Computed values

Formula & Space group & Case & measured & Theory & Remark & Result \\
\hline
W2Se3Te & P3m1 & +3% biaxial strain in the (0001) plane & - & r²SCAN+rVV10 & without LO-TO splitting & highest Γ-point phonon frequency 292 cm^-1 \\
Ag3VTe4 & P-43m & -1% biaxial strain in the (110) plane & - & PBEsol & - & atomic volume 31 Å³ per atom \\
Pt$_{2}$TiS$_{2}$Se$_{4}$ & No. 8 & - & - & BEEF-vdW & - & electron effective mass m* 0.66 m0 \\
CeScSi (cerium scandium silicide) & No. 139 & -2% biaxial strain in the (001) plane & - & SevenNet-0 (machine-learned potential) & - & lowest optical-branch frequency at the BZ center (negative for an imaginary mode) 63.17 cm^-1 \\
Sr-Pt-Bi compound SrPtBi$_{2}$ & No. 65 & - & - & OFR2 & - & atomic volume 29 Å³ per atom \\
Ta-Nb-Ru compound Ta$_{2}$NbRu & No. 123 & -0.75% biaxial strain in the (100) plane & - & r²SCAN & - & lattice constant c 3.185 Å; density ρ 13.96 g/cm³; average nearest-neighbor distance ⟨d$_{NN}$⟩ 2.765 Å; smallest first-neighbour distance of ruthenium 2.765 Å; first-shell Ru bond distance (max.) 2.794 Å; strain perpendicular to the (100) plane 0.787 % \\
Pb4CdS3Se2 & I4mm & +2.25% biaxial strain in the (110) plane, other dimensions held & - & WC & - & calculated E$_{g}$ 0.2 eV \\
Ti-Hf-Mo compound Ti$_{2}$HfMo$_{2}$ & No. 166 & - & - & r²SCAN & - & electron-phonon resistivity at 300 K 58 micro-ohm cm \\
SrIn2SnO6 & R-3 & - & - & r²SCAN & doubtful & harmonic mean of the directional hole effective masses 2.499 m0 \\
PtRb$_{2}$F$_{4}$Cl$_{2}$ & No. 139 & on the lattice of Cs2PtF4Cl2 & - & PBEsol & - & calculated E$_{g}$ 2.0 eV \\
HoBa$_{2}$SbO$_{6}$ & No. 225 & - & - & PBE0-1/3 & not the ground state & magnetization M 0.4 μB per atom \\
ordered Hg$_{0.75}$Zn$_{0.25}$S & No. 215 & - & - & Stillinger-Weber (force field) & - & atomic volume 24 Å³ per atom \\
LaCsSe$_{2}$O$_{8}$ & No. 164 & on the lattice of CsLaS2O8 & - & r²SCAN & - & static dielectric constant ε$_{0}$ 6 \\
dry ice (CO$_{2}$) & - & at 2 GPa & CO2 (Pa-3) at ambient pressure: volume 14.82 Å³/atom (150 K, diffraction) & HSE06+D3 & - & atomic volume 13 Å³ per atom \\
NaAu$_{3}$TiS$_{4}$ (sodium gold titanium sulfide) & No. 215 & - & - & TASK & - & electron effective mass m* 0.27 m0 \\
rock-salt SnSe & Fm-3m & +2.4% uniaxial strain along [110] & - & HSE12s & - & strain energy E$_{s}$ 2.898 meV per atom; axial stress under uniaxial loading (tensile positive) 1.448 GPa \\
AlSb (aluminum antimonide) & No. 205 & - & AlSb (F-43m): volume 28.86 Å³/atom (diffraction) & MS1 & - & atomic volume 27 Å³ per atom \\
Zr3Ti3Ge2Si & P-62m & - & - & HSE06 & - & calculated E$_{g}$ 0.0 eV \\
BaCaCu & P4/nmm & - & - & r²SCAN & - & atomic volume 34 Å³ per atom \\
MgZn3S4 & Pmm2 & - & - & PET-OMat-S (machine-learned potential) & - & κ$_{l}$,avg (300 K) 13.99 W/m-K; orientation-averaged phonon thermal conductivity at room temperature for isotopically pure material 14.43 W/m-K \\
Co$_{3}$Si$_{2}$ (cobalt silicide) & No. 166 & - & - & LDA & - & magnetization M 0.1 μB per atom \\
LuO$_{2}$ (lutetium oxide) & No. 12 & - & - & PBEsol & - & static dielectric constant ε$_{0}$ 11 \\
CdSn$_{2}$O$_{2}$Cl$_{2}$ & No. 12 & - & - & BEEF-vdW & - & formation enthalpy -1.3 eV atom⁻¹ \\
Ag-Au compound Ag$_{2}$Au & No. 139 & +3% biaxial strain in the (001) plane & - & SCAN & - & D(E) averaged from about 0.2 eV below to about 0.2 eV above E$_{F}$ 0.255 states/eV per atom; average band velocity magnitude at E$_{F}$ 12.39 10⁵ m/s; average in-plane stress (tensile positive) 1.574 GPa \\